First-principles data

When As3Mg2Ni10P (C2) (ε_biax = -1.5% in the (010) plane) is calculated with r2SCAN, the longest Ni bond length in the first coordination shell is 2.792 angstrom and the strain perpendicular to the (010) plane is 1.952 %.

We ran MACE-MPA-0 (machine-learned potential) on As3BGa4Sb2 (Cm) and found that its bulk modulus is 61 GPa.

When Fe2N3NaSr2 (C2/c) is calculated with r2SCAN, the cell volume per atom is 16.3 A^3/atom.

We ran r2SCAN on ZnCd4S4Se (P1) (-1.5% uniaxial strain along [010]) and found that its cell volume per atom is 24.7 A^3/atom.

When Pb3Hg2Se5 (R-3m) is calculated with MACE-MPA-0 (machine-learned potential) (remark: without LO-TO splitting), the highest Γ-point phonon frequency is 150 cm⁻¹.

We ran MACE-MPA-0 (machine-learned potential) on PtRh3Y4 (P4/mmm) and found that its cell volume per atom is 20.6 A^3/atom.

We ran MACE-MPA-0 (machine-learned potential) on Al3AsInSb3 (Amm2) and found that its bulk modulus is 51 GPa.

When CrIr3Ru2 (Amm2) (-1.5% axial strain in the [010] direction) is calculated with LDA, the electronic density of states near the Fermi level (within about 0.2 eV) is 0.762 states/eV per atom.

When MnNi3Pd (I4mm) is calculated with MACE-MPA-0 (machine-learned potential), the C11 is 145.7 GPa, the C12 is 176.6 GPa, the C13 is 145.0 GPa, the C33 is 205.5 GPa and the C44 is 105.7 GPa.

When K5CuO2Te (P4/mmm) is calculated with r2SCAN, the G_Hill is 11.53 GPa, the Hill-averaged Young's modulus is 30.02 GPa, the C11 is 46.65 GPa, the C12 is 9.60 GPa and the C13 is 16.32 GPa.

When Ta6Pd7 (R-3m) (on the lattice of Ta6Ni7) is calculated with r2SCAN, the bulk modulus is 474 GPa.

We ran MACE-MPA-0 (machine-learned potential) on CdO2Pb4S12Sr4Zn (P-4) and found that its bulk modulus is 35 GPa.

When post-perovskite magnesium metagermanate (Cmcm) (ε_biax = -1% in the (100) plane) is calculated with HSE06, the computed bandgap energy is 4.84 eV. Measurements on unstrained MgGeO3 (Pbca) find an optical gap of 5.68 eV (polycrystal, 295 K, diffuse reflectance).

When Au3Mg4Sb (I4/mmm) is calculated with HSE06, the bulk modulus is 71 GPa.

We ran LDA on Cs2InCl5 (P4/mmm) (-1% uniaxial strain along [100]) (remark: doubtful) and found that its directional harmonic mean hole mass ⟨1/m_h*⟩⁻¹ is 1.756 m_e.

We ran PET-OMat-S (machine-learned potential) on AuTi4 (Fmmm) and found that its ΔH_f is -0.20 eV atom⁻¹.